Simulation summary

[r²SCAN+rVV10] hexagonal CsP4O6Cl (space group P6/mmm, hexagonal): volume = 16 A^3/atom
[r²SCAN] hexagonal Pd2LaH2 (space group P6/mmm, hexagonal): volume = 14 A^3/atom
[r²SCAN] tetragonal Cd4Zr3Sc (space group I4/mmm, tetragonal): volume = 22 A^3/atom
[r²SCAN] TiVCN (space group R3m): volume = 9 A^3/atom
[r²SCAN] TiMoC2 (space group R-3m): volume = 10 A^3/atom
[rev-vdW-DF2] hexagonal niobium trichloride (NbCl3) (space group P-62m, hexagonal): volume = 25 A^3/atom
[r²SCAN+rVV10] Eu2SnCl6 (space group Immm): volume = 27 A^3/atom
[r²SCAN] orthorhombic Ta3Pb2TlO10 (space group Cmcm, orthorhombic): volume = 14 A^3/atom
[PBEsol] hexagonal PtPaP (space group P63/mmc, hexagonal): volume = 19 A^3/atom
[r²SCAN+rVV10] rhombohedral thallium hafnium chloride (Tl2HfCl6) (space group R-3, rhombohedral): volume = 27 A^3/atom
[r²SCAN+D4] triclinic TaLiNF3 (space group P1, triclinic): volume = 13 A^3/atom
[PBEsol] MoO3·H2O (space group C2): volume = 11 A^3/atom
[r²SCAN] cubic Zn2Ti (space group Fd-3m, cubic): volume = 15 A^3/atom; vs measured: Zn2Ti (P63/mmc): volume 15.19 Å³/atom (diffraction)
[r²SCAN+rVV10] monoclinic Ta2O11C4 (space group C2/m, monoclinic): volume = 14 A^3/atom
[r²SCAN] half-Heusler SnPdHf (space group F-43m, cubic): volume = 21 A^3/atom; vs measured: volume 20.83 Å³/atom (diffraction)
[r²SCAN+rVV10] monoclinic Pb2GeS4 (space group P21/c, monoclinic): volume = 26 A^3/atom; vs measured: volume 25.22 Å³/atom (diffraction)